Calculated properties

Within r²SCAN, Hf₁₁Fe₂₅Ge₁₂ [P4/mmm] is found to have a calculated VBM–CBM gap of 0.0 eV.

ZnGeF₆ [Fm3̄m] was studied in HSE, where its calculated VBM–CBM gap equals 6.9 eV.

Within HSE, ReBO₄ [I4₁/amd] is found to have a calculated VBM–CBM gap of 1.0 eV.

Within r²SCAN, YOF [Pbca] is found to have a calculated VBM–CBM gap of 5.6 eV. Experiment gives YOF (R-3m) a band gap of 7.2 eV (powder).

AlZrO₂N [P6₃/mmc] was studied in HSE, where its calculated VBM–CBM gap equals 3.6 eV.

BaSr₃OTe₃ [P4/nmm] was studied in HSE, where its calculated VBM–CBM gap equals 2.3 eV.

delafossite AgTaN₂ was studied in HSE, where its calculated VBM–CBM gap equals 1.8 eV.

Within an optimally tuned hybrid with spin-orbit coupling, ordered AlSb₀.₂₅As₀.₇₅ [Pmn2₁] is found to have a calculated VBM–CBM gap of 2.1 eV.

Within HSE, SrAc₂H₄S₂ [I4/mmm] is found to have a calculated VBM–CBM gap of 2.2 eV.

Re8RuOs [Pm] was studied in r²SCAN, where its calculated VBM–CBM gap equals 0.0 eV.

Ca₂SnO₄ [Pmc2₁] was studied in HSE, where its calculated VBM–CBM gap equals 4.5 eV. Measurements on Ca2SnO4 (Pbam) find a band gap of 5.05 eV.

Cs₃VSe₄ [Pnma] was studied in HSE, where its calculated VBM–CBM gap equals 2.4 eV.

Within HSE, Na₃V₅O₁₄ [P1̄] is found to have a calculated VBM–CBM gap of 3.7 eV.

Ca₅Hg₆O₁₁ [Cmcm] was studied in r²SCAN0, where its calculated VBM–CBM gap equals 4.8 eV.

Within HSE, Nd₄Ti₃O₁₂ [R3̄] (remark: 4f levels left out) is found to have a calculated VBM–CBM gap of 4.6 eV.

KAgS [Cmcm] was studied in r²SCANh, where its calculated VBM–CBM gap equals 3.0 eV.